Calculated properties

Calculations on AlGa2Ni3 [P4/mmm] with r2SCAN yield a cell parameter a of 2.878 Å, a cell parameter along the c axis of 8.582 Å, a calculated density of 8.000 g/cm³, an average nearest-neighbor distance ⟨dNN⟩ of 2.486 Å and an Al–neighbour distance averaged over the 8 closest atoms of 2.483 Å. Calculations on GaAsSiS [P3m1] with rev-vdW-DF2 yield an atomic volume of 22.6 Å3/atom. With r2SCAN+rVV10, we obtain for LaNi3Rh2 [Cmmm] an enthalpy of formation of -0.32 eV per atom. With PBEsol, we obtain for LuZnPO [R-3m] an atomic volume of 15.4 Å3/atom. Calculations on MgSr2BaTe4 [P2/m] with MACE-MPA-0 (machine-learned potential) yield a Hill shear modulus of 18.01 GPa, an E_VRH of 46.06 GPa, a Voigt-Reuss-Hill Poisson ratio ν_VRH of 0.279, a longitudinal sound speed in the polycrystalline material of 3.505 km/s, an aggregate shear-wave velocity VS of 1.940 km/s and a θD^el of 193.5 K. With MACE-MPA-0 (machine-learned potential), we obtain for GaNiSrGe2 [I4mm] an elastic stiffness coefficient c44 of 40.74 GPa, a Voigt-Reuss-Hill Poisson ratio ν_VRH of 0.269, a longitudinal sound speed in the polycrystalline material of 4.371 km/s, an aggregate shear-wave velocity VS of 2.459 km/s and a θD^el of 302.3 K. Calculations on AuCaB [P-6m2] with LDA yield an atomic volume of 17.3 Å3/atom. Calculations on ordered Sc0.8In0.2N [Immm] with r2SCAN yield a bulk modulus of 206 GPa. With HSEsol, we obtain for ZrSrN2 [P4/nmm] a theoretical minimum direct energy gap of 2.232 eV. With HSE06, we obtain for YMg5 [Cmmm] ([001], [100] shear strain component = +3.6%) (remark: without LO-TO splitting) a highest phonon wavenumber at q = 0 (without LO–TO splitting) of 238 cm⁻¹. Calculations on wurtzite BeO [P63mc] (+1% uniaxial strain along [11-20]) with Tersoff (force field) yield an atomic volume of 7.5 Å3/atom. Measurements on unstrained BeO (P63mc) find a volume of 6.90 Å³/atom (diffraction). With r2SCAN, we obtain for AuSn2 [R-3m] (+2.25% shear strain between [11-20] and [0001]) a density of states within about 0.2 eV of the Fermi energy of 0.473 states/eV per atom, an average band velocity magnitude at EF of 9.864 10⁵ m/s, a strain energy of 0.235 meV per atom and a shear stress of 0.123 GPa. With PBEsol, we obtain for InLiSeS [I212121] a directionally averaged hole effective mass (harmonic mean) of 0.600 m₀, a Hill shear modulus of 14.95 GPa, an E_VRH of 39.44 GPa, a Voigt-Reuss-Hill Poisson ratio ν_VRH of 0.319 and a longitudinal sound speed in the polycrystalline material of 3.739 km/s. Calculations on GaGeTe [C2/m] (+0.75% uniaxial strain along [100]) with r2SCAN+rVV10 (remark: without LO-TO splitting) yield a highest phonon wavenumber at q = 0 (without LO–TO splitting) of 296 cm⁻¹. As measured, unstrained GaGeTe (alpha, trigonal layered, R-3m) has a highest zone-centre phonon of 296 cm⁻¹ (300 K, Raman scattering). With HSE06, we obtain for Sn2CSi5 [P-42m] an atomic volume of 20.1 Å3/atom. Calculations on Au5Ca [F-43m] (at the lattice parameters of SrAu5) with HSE06 yield a theoretical VBM–CBM gap of 0.00 eV. Experimentally, unstrained Au5Ca (AuBe5 type, F-43m) has a band gap of 0 eV (a metal, no gap). With SCAN, we obtain for W2ScNaO8 [I-4] (remark: doubtful: it includes the strain energy of another functional's geometry) an enthalpy of formation of -2.65 eV per atom. Calculations on Pt2Y2Te [P-6m2] (at the lattice parameters of Y2Ni2Te) with LDA yield a density of states within about 0.2 eV of the Fermi energy of 0.321 states/eV per atom. Calculations on Pt2RhSc [P4/mmm] with r2SCAN yield a cell parameter a of 3.925 Å, a cell parameter along the c axis of 3.997 Å, a calculated density of 14.51 g/cm³, an average nearest-neighbor distance ⟨dNN⟩ of 2.776 Å, a shortest bond length from Pt to its first coordination sphere of 2.776 Å and a longest Pt bond length in the first coordination shell of 2.801 Å. Calculations on Nb8Ag [I4/mmm] with HSE06 yield a theoretical VBM–CBM gap of 0.00 eV. With LDA, we obtain for BiSb3S4Br4 [P1] an electron band mass of 0.28 m₀. With optPBE-vdW, we obtain for BeZnTe2 [P3m1] (remark: without LO-TO splitting) a highest phonon wavenumber at q = 0 (without LO–TO splitting) of 438 cm⁻¹. With LDA, we obtain for K2TeI4 [I4/mmm] a wavenumber of the lowest-lying optical phonon at the Brillouin zone centre (negative if imaginary) of 34.91 cm⁻¹, an average high-frequency dielectric constant of 5.168 and an orientationally averaged refractive index in the long-wavelength limit of 2.273. With MACE-MPA-0 (machine-learned potential), we obtain for V3C2N [Immm] (ε_biax = +1.5% in the (001) plane, all other strains zero) a wavenumber of the lowest-lying optical phonon at the Brillouin zone centre (negative if imaginary) of 50.91 cm⁻¹. With N12, we obtain for MoCaBa2O6 [C2/m] (remark: without LO-TO splitting) a highest phonon wavenumber at q = 0 (without LO–TO splitting) of 780 cm⁻¹. Experimentally, MoCaBa2O6 (Fm-3m) has a highest zone-centre phonon of 802 cm⁻¹ (powder, Raman). Calculations on AlScF6 [Fm-3m] with HSE06 (remark: doubtful) yield a directionally averaged hole effective mass (harmonic mean) of 2.888 m₀. Calculations on SnLa3O [Pm-3m] (under biaxial strain of +0.8% in the (001) plane) with OFR2 yield a density of states within about 0.2 eV of the Fermi energy of 0.962 states/eV per atom, a strain energy of 1.525 meV per atom and a mean in-plane normal stress in the tension-positive convention of 1.272 GPa. With HSE06, we obtain for ordered Ga0.5Al0.5BP2 [Pm] an atomic volume of 15.9 Å3/atom. With PBEsol+SOC, we obtain for CrAuTe4 [P2/m] (remark: not the ground state) a net magnetization of 0.49 μB/atom. Calculations on BaPdGe3 [I4mm] (at 2 GPa) with LDA yield an atomic volume of 20.2 Å3/atom. With revPBE0, we obtain for SiP [R-3m] (under an applied pressure of 4.5 GPa) a theoretical VBM–CBM gap of 0.94 eV. When SiP (Cmc21) at ambient pressure is measured, the band gap is 1.71 eV. With r2SCAN, we obtain for Cu4MgS3Te2 [R3m] a density of states within about 0.2 eV of the Fermi energy of 0.735 states/eV per atom.